Volume: theory against experiment

C4H3N3 (Pc): calculated: PET-OMat-S+D3(BJ) (machine-learned potential) 11.01 Å³/atom; r2SCAN+D3(BJ)-ATM 10.49 Å³/atom; DFT-LDA 9.684 Å³/atom | measured: 10.74 Å³/atom (158 K, diffraction)
Ca3CoMnO6 (R-3c): calculated: r2SCAN meta-GGA 11.44 Å³/atom; DFT (PBEsol) 11.22 Å³/atom; PET-OMat-S+D3(BJ) (machine-learned potential) 11.57 Å³/atom | measured: 11.58 Å³/atom (diffraction)
C5H3Cl2NS5 (P-1): calculated: r2SCAN+rVV10 16.25 Å³/atom | measured: 17.06 Å³/atom (298 K, diffraction)
L12-ordered Fe3Pt: calculated: PBE0 13.47 Å³/atom; r2SCAN meta-GGA 13.14 Å³/atom; DFT-LDA 11.28 Å³/atom | measured: 12.97 Å³/atom (diffraction); 14.49 Å³/atom (diffraction)